First-principles data

Within r2SCAN, harmonic, BaZn(CO3)2 (space group R-3, #148) is found to have a min. optical phonon freq. at Γ (DFT-r2SCAN, neg. if imag.) of -46 1/cm, a highest Γ-point phonon frequency without LO-TO splitting (r2SCAN) of 1413 1/cm, a DFT (r2SCAN) frequency of the lowest-lying period-doubling lattice mode (imaginary taken as negative) of -38 1/cm, a wavenumber of the largest imaginary mode at the r²SCAN level (written as negative, 0 if absent) of -46 1/cm and a maximum phonon energy ħω_max (r²SCAN) of 1552 1/cm. the Mg3TeO6(11-20) surface (space group R-3, #148) was studied in band alignment (HSE06, as a correction to r2SCAN+rVV10) (remark: about 0.6 eV less on a face of like energy), where its ΔEc relative to CdTe (HSE06, most stable surface) equals 2.50 eV. Within DFT (r2SCAN), the D03-ordered Fe3Co(211) surface is found to have a vacuum work function of 4.21 eV. Mo (spin-restricted) was studied in DFT (r2SCAN), where its volume per atom equals 15.6 A^3/atom. When Mo (Im-3m) is measured, the volume is 15.58 Å³/atom (diffraction).